Computed values

crystal, symmetry, case, theory, remark, result, measured
tetragonal BiLi2Mg, No. 123, "lead substitutional on bismuth, 1 out of 8", RPBE, doubtful: it includes the strain energy of another functional's geometry, substitution energy E_sub 0.71 eV, -
monoclinic MoTe8W3, No. 6, "neutral tellurium vacancy (site 4 of 8), 24-atom cell, chemical potentials of the pure elements", optB88-vdW, doubtful: it includes the strain energy of another functional's geometry, E_form 2.25 eV, -
trigonal N2TiZr, No. 156, "niobium substitutional on zirconium, 1 out of 9", LAK, -, D(E) averaged from about 0.4 eV below to about 0.4 eV above E_F 0.301 states/eV per atom, -
Na3As-type trisodium phosphide, -, -, PBE, -, enthalpy of formation -0.35 eV/atom, formation enthalpy = -32 kcal/mol (Na3As type)
monoclinic BiSbSeTe2, No. 12, "2D sheet, 1L", HSE06@PBE, -, calculated bandgap energy 1.18 eV, -
WTiO4, Cmmm, "(010) surface, 6.9 Å film", r²SCAN, -, electron work function 5.11 eV, -
trigonal titania, No. 152, -, PBEsol, -, calculated lowest direct band-gap energy E_dir 3.366 eV, "TiO2 (anatase, I41/amd): smallest direct gap = 3.98 eV (experiment quoted from earlier work)"
tetragonal BrClF2Pb2, No. 99, "neutral fluorine vacancy, 24-atom cell, chemical potentials of the pure elements", PBEsol, -, E_form 4.84 eV, -
cubic GeRu (110), No. 221, 4.3 Å thick film, PBE, -, electron work function 4.61 eV, -
cubic Au2LaSn (110), No. 225, 10.3 Å thick film, PBE, -, average nearest-neighbor distance ⟨d_NN⟩ 3.000 Å; height difference between the highest and lowest nuclei in the film 8.377 Å; separation of the closest pair of atoms 2.965 Å, -
rhombohedral C2TiZr, No. 166, "neutral interstitial oxygen, 28-atom cell, chemical potentials of the pure elements", SevenNet-0 (machine-learned potential), -, E_form -0.12 eV, -
BiVC2, P3m1, "sheet, 1 layer", rev-vdW-DF2, doubtful: it includes the strain energy of another functional's geometry, enthalpy of formation 0.82 eV/atom, -
CrFe4, C2/m, "(100) surface, 17.2 Å film", PBEsol, -, γ_surf 3.00 J m-2, -
GeSb2Se2Te2, R-3m, "neutral Se-on-Te antisite, 28-atom cell, from the pure elements", LDA, doubtful: it includes the strain energy of another functional's geometry, E_form 0.23 eV, -
VO2, Pnma, "neutral F interstitial, 24-atom cell", PBEsol, -, max. displacement of host atoms 0.953 Å, -
tetragonal AsSiTa (100), No. 129, 3.5 Å thick film, rVV10, doubtful: it includes the strain energy of another functional's geometry, γ_surf 1.49 J m-2, -
trigonal Al3BGa3In2N12Sc3, No. 143, -, r2SCAN+D3(BJ)-ATM, -, directionally averaged hole effective mass (harmonic mean) 0.787 m0; ΔE_mix vs. P31m Sc3Ga5BAl3N12 and P31m Sc3In5BAl3N12 -15.62 meV per atom, -
hexagonal MoNbS2Se2, No. 187, "neutral molybdenum-on-niobium antisite defect, 24-atom simulation cell", PBE+D3(BJ), doubtful, D(E) averaged from about 0.4 eV below to about 0.4 eV above E_F 0.343 states/eV per atom, -
w-boron nitride (11-20), -, 6.4 Å thick film, PBE, -, calculated lowest direct band-gap energy E_dir 4.016 eV, "BN (hexagonal layered, P63/mmc): smallest direct gap = 6.36 eV (film, 300 K, photocurrent excitation spectroscopy)"
Ta3B2, P4/mbm, "(100) surface, 12.4 Å film", PBE, -, electron work function 4.12 eV, -
dhcp Al, P63/mmc, "neutral H interstitial, 48-atom cell", r²SCAN, -, max. displacement of host atoms 0.151 Å, -
tetragonal AlGa2P3, No. 119, -, PET-OMAD-S (machine-learned potential), -, volume 20.2 Å^3/atom, -
wurtzite CdO, P63mc, -, LDA, -, cell length a 3.585 Å; c-axis lattice parameter 5.561 Å; density 6.891 g cm⁻³; average nearest-neighbor distance ⟨d_NN⟩ 2.154 Å; separation of the closest pair of atoms 2.154 Å, "CdO (Fm-3m): density = 8.15 g/cm³ (293 K, crystalline)"
cubic C4Nb3W, No. 221, "neutral niobium-on-tungsten antisite defect, 32-atom cell, chemical potentials of the pure elements", SevenNet-l3i5 (machine-learned potential), -, E_form -1.68 eV, -
rhombohedral Ag2BrI (11-20), No. 160, 6.7 Å thick film, PBEsol, -, EA 3.84 eV, -
orthorhombic Al3GaN4, No. 21, "neutral aluminum vacancy (site 2 of 2), biaxial ε_∥ = -2.4% in (110) ({100} in cubic indices), 32 atoms/cell", LDA, "doubtful: the moment doesn't fit the electron count, so bands are partly filled on this k-mesh", total spin magnetic moment of the cell 0.500 μB; maximum site-projected spin moment 0.255 μB, -
trigonal Ge3SSeTe, No. 156, -, MACE-MPA-0 (machine-learned potential), -, arithmetic mean of the Voigt and Reuss shear moduli 11.52 GPa; E_Hill 30.63 GPa; C11 78.83 GPa; C12 25.93 GPa; C13 24.25 GPa; C33 23.15 GPa, -
cubic lithium sulphide (110), -, 4.0 Å thick film, HSE06, -, calculated bandgap energy 4.35 eV, -
orthorhombic Ge2IrPt, No. 31, -, r²SCAN, -, D(E) averaged from about 0.2 eV below to about 0.2 eV above E_F 0.138 states/eV per atom, -
tetragonal Ag4Na4SSe2Te, No. 107, -, PET-OMAD-S (machine-learned potential), -, volume 21.7 Å^3/atom, -
rhombohedral lithium selenogallate (11-20), No. 160, 4.1 Å thick film, PBEsol, doubtful: it includes the strain energy of another functional's geometry, γ_surf 0.23 J m-2, -
monoclinic Al3CuTi2, No. 8, -, EAM (force field), -, volume 16.3 Å^3/atom, -